First-principles data

formula & space group & case & functional & remark & result & measured \\
\hline
CsAuF₆ & R3̄ & - & r2SCAN+D3(BJ)-ATM & without LO-TO splitting & ω_max(Γ) 625 cm⁻¹ & highest zone-centre phonon = 640 cm⁻¹ (powder, infrared absorption) \\
CoGaGe & F4̄3m & - & HISS & - & average volume per atom 14.1 A^3/atom & - \\
FrCuO2 & Cmcm & - & PBEsol+U & - & ε∞ (isotropic average) 4.264; n_avg (long-wavelength limit, mean over directions) 2.065 & - \\
Ga₂TeS & P6₃mc & - & r2SCAN+D4 & - & average volume per atom 26.0 A^3/atom & - \\
Cu4TiTe4 & I-42m & -0.75% uniaxial strain along [110] & HSE06 & - & calculated band gap Eg 1.55 eV & - \\
AgTlTe & Pnma & - & GGA-PBEsol & - & formation energy -0.17 eV atom⁻¹ & formation enthalpy = -63.59 kJ/mol (298 K, EMF) \\
GaAl₂As₂Sb & Imm2 & - & GGA-PBEsol & - & bulk elastic modulus 65 GPa & - \\
stannite Cu₂HgSnTe₄ & - & +1.5% biaxial strain in the (001) plane & r²SCAN & - & strain energy 2.264 meV atom⁻¹; average in-plane normal stress (+ tensile, − compressive) 0.789 GPa & - \\
In₂Al₂N₃As & Pm & - & PET-OMAD-S (machine-learned potential) & - & average volume per atom 15.2 A^3/atom & - \\
FrK₃Br₄ & Cmmm & - & GGA-PBEsol & doubtful & harmonic average of the effective mass of holes over crystal directions 1.321 mₑ & - \\
GeO₂ & I4₁/amd & - & rigid-ion Morse (force field) & without LO-TO splitting & ω_max(Γ) 851 cm⁻¹ & GeO2 (rutile, P42/mnm): highest zone-centre phonon = 870 cm⁻¹ (single crystal, B2g, Raman) \\
BaAs₂ & C2/c & - & r²SCAN & - & average volume per atom 29.0 A^3/atom & BaAs2 (Pc): volume = 28.99 Å³/atom (diffraction) \\